* TiMoN₂ in P6₃/mmc: r2SCAN meta-GGA minimum optical phonon frequency ω_min at the Γ point (imaginary modes negative) 129.1 cm^-1
* ScAlPAs in Pmn2₁: PET-OMat-S (machine-learned potential) minimum optical phonon frequency ω_min at the Γ point (imaginary modes negative) 52.38 cm^-1
* NbIrCo₂ in P4/mmm: MACE-MPA-0 (machine-learned potential) minimum optical phonon frequency ω_min at the Γ point (imaginary modes negative) 120.0 cm^-1
* 3C-germanium carbide, +3.6% [111] uniaxial strain, lateral dimensions fixed: DFT (PBE) minimum optical phonon frequency ω_min at the Γ point (imaginary modes negative) 593.6 cm^-1, average ε_∞ 8.468, orientationally averaged refractive index in the long-wavelength limit 2.910, n_e − n_o 0.121
* HgMgS2 in P3m1: DFT (PBE) minimum optical phonon frequency ω_min at the Γ point (imaginary modes negative) 48.45 cm^-1
* O3-NaTiO₂: DFT (PBEsol) minimum optical phonon frequency ω_min at the Γ point (imaginary modes negative) 192.7 cm^-1
* SiGe7 in P-43m, +1.6% biaxial strain in the (111) plane: GFN1-xTB (tight binding) minimum optical phonon frequency ω_min at the Γ point (imaginary modes negative) 64.38 cm^-1
* CoCu2Al3 in Fmm2: SevenNet-l3i5 (machine-learned potential) minimum optical phonon frequency ω_min at the Γ point (imaginary modes negative) 49.05 cm^-1
* Ta4NbHfC4 in C2/m: PET-OMat-S (machine-learned potential) minimum optical phonon frequency ω_min at the Γ point (imaginary modes negative) 89.52 cm^-1
* Al2PAs in R3m: DFT (PBEsol) minimum optical phonon frequency ω_min at the Γ point (imaginary modes negative) 86.12 cm^-1
* 1T-hafnium disulfide in P3̄m1, +3.38% shear, axes [11̄00] and [112̄0]: PET-OMAD-S+D3(BJ) (machine-learned potential) minimum optical phonon frequency ω_min at the Γ point (imaginary modes negative) 151.4 cm^-1
* PbMoO₂S in P4/mmm: MACE-MPA-0 (machine-learned potential) minimum optical phonon frequency ω_min at the Γ point (imaginary modes negative) -128.1 cm^-1
* TaNbCN in P3m1: r2SCAN meta-GGA minimum optical phonon frequency ω_min at the Γ point (imaginary modes negative) 102.6 cm^-1
* In₂Cu in Fm3̄m, uniaxial [001] strain of +0.8%: DFT (PBEsol) minimum optical phonon frequency ω_min at the Γ point (imaginary modes negative) 120.0 cm^-1
* In2GaP3 in Cm: MACE-MPA-0 (machine-learned potential) minimum optical phonon frequency ω_min at the Γ point (imaginary modes negative) 55.91 cm^-1
* titanium dioxide (TiO₂) in Pnma, +2.25% shear, axes [100] and [001]: DFT (PBEsol) minimum optical phonon frequency ω_min at the Γ point (imaginary modes negative) 25.12 cm^-1
* InGaAlN₃ in Cm: SevenNet-0 (machine-learned potential) minimum optical phonon frequency ω_min at the Γ point (imaginary modes negative) 134.6 cm^-1
* potassium zinc fluoride fluoroperovskite: r2SCAN meta-GGA minimum optical phonon frequency ω_min at the Γ point (imaginary modes negative) 132.3 cm^-1, average ε_∞ 2.271, orientationally averaged refractive index in the long-wavelength limit 1.507, n_e − n_o 0.000; vs lab value: electronic permittivity 2.17 (single crystal, infrared reflectivity at room temperature), refractive index 1.53 (at 589 nm)
* CdScGaC₂ in P4̄m2, constrained to the MgScGaC₂ lattice: DFT (PBEsol) minimum optical phonon frequency ω_min at the Γ point (imaginary modes negative) -81.12 cm^-1
* L12 PdPt₃: EAM (force field) minimum optical phonon frequency ω_min at the Γ point (imaginary modes negative) 103.2 cm^-1
* La₂FeAlO₆ in P4/mmm: CHGNet 0.3.0 (machine-learned potential) minimum optical phonon frequency ω_min at the Γ point (imaginary modes negative) -89.15 cm^-1
* Th₂In in I4/mcm: DFT (PBEsol) minimum optical phonon frequency ω_min at the Γ point (imaginary modes negative) 61.47 cm^-1
* WCrSe₄ in P6̄m2: rev-vdW-DF2 minimum optical phonon frequency ω_min at the Γ point (imaginary modes negative) 23.75 cm^-1
* zirconium silicon sulfide (ZrSiS) in P4/nmm, ε_biax = +2.4% in the (001) plane: MACE-MPA-0+D3(BJ) (machine-learned potential) minimum optical phonon frequency ω_min at the Γ point (imaginary modes negative) 138.5 cm^-1
* Cd₂SSe in P4̄m2, ε_biax = -1.5% in the (001) plane: PET-OMat-S (machine-learned potential) minimum optical phonon frequency ω_min at the Γ point (imaginary modes negative) 46.34 cm^-1
* Sc₂GaN₃ in P3̄m1, (0001) in-plane biaxial strain of -2.25%, no out-of-plane cell relaxation: MACE-MPA-0 (machine-learned potential) minimum optical phonon frequency ω_min at the Γ point (imaginary modes negative) 121.5 cm^-1
* C15 ZrIr₂: PET-OMAD-S (machine-learned potential) minimum optical phonon frequency ω_min at the Γ point (imaginary modes negative) -89.95 cm^-1
* TiTaRu2 in P4/mmm: PET-MAD-S 1.6 (machine-learned potential) minimum optical phonon frequency ω_min at the Γ point (imaginary modes negative) 125.9 cm^-1
* lanthanum niobate (LaNbO₄) in I4₁/a, at 6 GPa: PET-MAD-S 1.6 (machine-learned potential) minimum optical phonon frequency ω_min at the Γ point (imaginary modes negative) 70.68 cm^-1
* rhombohedral germanium telluride, uniaxial [112̄0] strain of +1%: DFT-LDA minimum optical phonon frequency ω_min at the Γ point (imaginary modes negative) 74.25 cm^-1
* IrCu₂Al in Cmmm: SevenNet-l3i5 (machine-learned potential) minimum optical phonon frequency ω_min at the Γ point (imaginary modes negative) 71.02 cm^-1
* Ga₂PSb in R3m, constrained to the In₂PSb lattice: DFT (PBEsol) minimum optical phonon frequency ω_min at the Γ point (imaginary modes negative) 64.39 cm^-1